Simulation summary

HSE06+D3(BJ) run on beta-HfNBr [R-3m, rhombohedral] finished: mean atomic volume = 17.7 Å³ per atom [measured: HfNBr (Pmmn): volume 21.12 Å³/atom (diffraction)]
DFT (PBEsol) run on Hf2CN4 [P-3m1] finished: lowest optical phonon frequency at Γ (imaginary shown as negative) = 113.8 1/cm
GAM run on CaV2O6 [C2/m, monoclinic] finished: ΔHf = -2.25 eV/atom [measured: formation enthalpy -2330 kJ/mol (298 K)]
DFT (r2SCAN) run on Ti2Cr2C3 [C2/m, monoclinic] finished: mean atomic volume = 10.4 Å³ per atom